formula, space group, system, method, remark, result, lab value
InMoN2, "C2/m, no. 12", -, r²SCAN+rVV10, -, volume 12.4 Å³ per atom, -
Ca2TeBr2, "P-3m1, no. 164", -, r²SCAN+rVV10, -, shear modulus 13 GPa; Young's modulus 32 GPa, -
GeTeS, "I2_12_12_1, no. 24", -, r²SCAN+rVV10, -, net magnetic moment 0.00 μB per atom, -
perovskite potassium nickel trifluoride, -, -, HSE06 hybrid DFT, -, net magnetic moment 0.00 μB per atom, -
Na2S5 (sodium pentasulfide), "Pccn, no. 56", no spin, HSE06 hybrid DFT, -, calculated least direct gap 2.27 eV; density 1.90 g/cm³, Na2S5 (Pnma): density 2.08 g/cm³
FeInHf2O6, "P2_1/c, no. 14", -, r²SCAN+U, -, density 7.55 g/cm³; energy above competing phases 67 meV/atom, -
NaLiS, "P4/nmm, no. 129", -, r²SCAN with spin-orbit coupling, -, inversion energy by r2SCAN (negative if inverted) 3.92 eV, -
BePtSe3, "P3m1, no. 156", -, r²SCAN+rVV10, -, density 7.43 g/cm³; energy above competing phases 15 meV/atom; cohesive energy 4.25 eV/atom; states at Fermi level 0.08 per eV per atom, -
K2AgO(NO3), Pca21, -, r2SCAN meta-GGA, -, net magnetic moment 0.00 μB per atom, -
Y3MgSn2, Pmmn, -, r2SCAN meta-GGA, the magnetic order is undecided, largest atomic moment 0.19 μB; magnetisation 0.05 T; size of the spin polarisation at Fermi level 27 %; lead of parallel spins over the best other order 3 meV per magnetic atom, -
BF3 (boron trifluoride), "P2_1/c, no. 14", -, r2SCAN meta-GGA, -, calculated least direct gap 9.44 eV, -
Cu2GaGe, "Pmmn, no. 59", -, r2SCAN meta-GGA, -, volume 15.1 Å³ per atom, -
Mn5Ir2Ga, P-4m2, -, r2SCAN meta-GGA, -, net magnetic moment 0.53 μB per atom, -
Y3Cu4, "Cmcm, no. 63", -, r2SCAN meta-GGA, -, calculated band gap 0.00 eV, -
OsNbO4, "P2_1, no. 4", -, r2SCAN meta-GGA, -, largest atomic moment 0.39 μB; magnetisation 0.00 T; size of the spin polarisation at Fermi level 0.00 %; lead of parallel spins over the best other order -35 meV per magnetic atom, -
CrAgAl2, Fm-3m, -, r2SCAN meta-GGA, -, volume 15.6 Å³ per atom, -
LiZn2ScS4, "P-3m1, no. 164", -, r2SCAN meta-GGA, -, calculated band gap 1.95 eV, -
FeGeSi, "P4/nmm, no. 129", -, r2SCAN meta-GGA, -, formation energy -0.01 eV per atom, -
MoMnC, P21/c, "double counting: fixed, bands: r2scan, kelvin: 600", "r²SCAN+DMFT at 600 K with a fixed double counting, paramagnetic", -, paramagnet's gap by DMFT 0.0 eV; paramagnet's largest lasting local moment along one axis by DMFT 1.00 μB; largest instantaneous local moment along one axis by DMFT 2.21 μB, -
TaRu16Si15, Pmmm, -, r2SCAN meta-GGA, -, shear modulus 127 GPa; Young's modulus 332 GPa, -
HfBeSi, "P6_3/mmc, no. 194", -, G₀W₀@HSE06 with spin-orbit coupling, -, margin of the class by G0W0 0.04 eV, -
Mn22GaB6, "Imm2, no. 44", (1 0 0) surface plane, r2SCAN meta-GGA, -, surface energy 1.98 J/m², -
MoS4, P1, -, DD-r²SCANH with spin-orbit coupling, -, excess of the least direct gap over the band gap by DD-r2SCANH 0.03 eV, -
Cs3SiH3I2, "P3m1, no. 156", -, diffusion Monte Carlo on cohesion (with LDA's fixed nodes), -, cohesive energy by diffusion Monte Carlo 2.80 eV per atom, -
LiNi5CoO8, "Immm, no. 71", -, r²SCAN+U, -, density 5.87 g/cm³; energy above competing phases 54 meV/atom; states at Fermi level 0.17 per eV per atom, -
LuMoO4, "C2/c, no. 15", -, r²SCAN+U, -, formation energy -2.88 eV per atom, -
Zr2AuIn2, Pbam, -, r2SCAN meta-GGA, -, net magnetic moment 0.00 μB per atom, -
SrV2O5, P212121, -, r²SCAN+U, -, density 4.33 g/cm³; energy above competing phases 32 meV/atom, -
PmTaBr8, "P-1, no. 2", -, r²SCAN+rVV10, -, density 4.96 g/cm³; energy above competing phases 27 meV/atom, -
MgTiNb2, "P4/nmm, no. 129", -, r2SCAN meta-GGA, -, formation energy 0.03 eV per atom, -
Sr3B2S6, "C2/c, no. 15", -, "the learned potential PET-MAD, at its own relaxed structure and not DFT's", -, "volume in a learned potential, at its own relaxed structure 23.62 Å³ per atom; formation energy in a learned potential, at its own relaxed structures -1.601 eV per atom; energy above rivals in a learned potential, at its own relaxed structures 25 meV per atom", volume 23.05 Å³/atom (diffraction)
CoBi3, "P2_1/c, no. 14", -, r²SCAN+rVV10, -, net magnetic moment 0.00 μB per atom, -